Mg2CdZn2Se5 (I-4m2) by DFT (PBEsol) => orientationally averaged effective hole mass (harmonic average) 0.323 m0
C2HgN2Se2 (C2/m), at 2 GPa by TM => orientationally averaged effective hole mass (harmonic average) 0.911 m0
cubic Fr2KScCl6 (No. 225) by SCAN (remark: doubtful) => orientationally averaged effective hole mass (harmonic average) 2.466 m0
rhombohedral Ga6PAs5 (No. 146) by SCAN+rVV10 => orientationally averaged effective hole mass (harmonic average) 0.132 m0, median optical excitation energy 4.068 eV
monoclinic AsSeF (No. 4) by r2SCAN+D3(BJ) => orientationally averaged effective hole mass (harmonic average) 0.914 m0, shear modulus (VRH average) 12.89 GPa, E_Hill 30.93 GPa, isotropic Poisson ratio (VRH) 0.200
monoclinic CaTiP2O8 (No. 12) by r2SCAN meta-GGA (remark: doubtful) => orientationally averaged effective hole mass (harmonic average) 3.520 m0
KVSe2O8 (C2/m) by r2SCAN meta-GGA (remark: doubtful) => orientationally averaged effective hole mass (harmonic average) 4.048 m0
monoclinic C4H10Cl2N10Zn (No. 15), at 16 gigapascals by HISS (remark: doubtful) => orientationally averaged effective hole mass (harmonic average) 2.416 m0
W3MoO12 (I4mm), -1% biaxial strain in the (110) plane by DFT (PBEsol) (remark: doubtful) => orientationally averaged effective hole mass (harmonic average) 1.645 m0
AgHF2 (P63/mmc), +0.8% biaxial strain in the (0001) plane by DFT (PBEsol) (remark: doubtful) => orientationally averaged effective hole mass (harmonic average) 5.006 m0
Sr2ZrPbO6 (I4/m) by TM (remark: doubtful) => orientationally averaged effective hole mass (harmonic average) 1.490 m0
tetragonal CH4N2S (thiourea) (No. 113) by rVV10 => orientationally averaged effective hole mass (harmonic average) 2.165 m0
monoclinic C2H6Cd (No. 14), at 2 gigapascals by DFT-LDA (remark: doubtful) => orientationally averaged effective hole mass (harmonic average) 1.912 m0
monoclinic InAl3P2SbAs (No. 8), (100) biaxial strain, ε = -1% by optPBE-vdW => orientationally averaged effective hole mass (harmonic average) 0.242 m0
monoclinic PbGe2Cl6 (No. 12), uniaxial strain ε = -3% along [100] by LMBJ => orientationally averaged effective hole mass (harmonic average) 3.402 m0
triclinic HgGa2O2Se2 (No. 1) by DFT (PBEsol) (remark: doubtful) => orientationally averaged effective hole mass (harmonic average) 1.059 m0
Cs2KYBr6 (Fm-3m), +3.6% biaxial strain in the (001) plane, other dimensions held by r2SCAN-L (remark: doubtful) => orientationally averaged effective hole mass (harmonic average) 2.363 m0
hexagonal Mg2Y2O5 (No. 194) by mTASK => orientationally averaged effective hole mass (harmonic average) 1.551 m0
rhombohedral Hf3ZrS8 (No. 166), uniaxial strain ε = +2.4% along [1-100] by optB88-vdW => orientationally averaged effective hole mass (harmonic average) 0.353 m0
tetragonal CdZn4Se5 (No. 119) by optB88-vdW => orientationally averaged effective hole mass (harmonic average) 0.227 m0
C4H20Al4Cl2P2O6 (P-1) by DFT-LDA (remark: doubtful) => orientationally averaged effective hole mass (harmonic average) 2.470 m0
Bi2O2Se (I4/mmm), -2.4% uniaxial strain along [100], other dimensions held by HLE17 => orientationally averaged effective hole mass (harmonic average) 0.547 m0 [experiment: unstrained Bi2O2Se (I4/mmm): hole mass = 2.41 m_e (single crystal, longitudinal, ARPES)]
Rb4K8SbAsBi2 (Imm2), at 4 GPa by DFT (PBEsol) (remark: doubtful) => orientationally averaged effective hole mass (harmonic average) 1.449 m0
orthorhombic WMo3S2Te6 (No. 44), (010) biaxial strain, ε = +1% by r2SCAN+rVV10 => orientationally averaged effective hole mass (harmonic average) 1.222 m0, E_strain 2.472 meV/atom, average in-plane stress (tensile positive) 1.715 GPa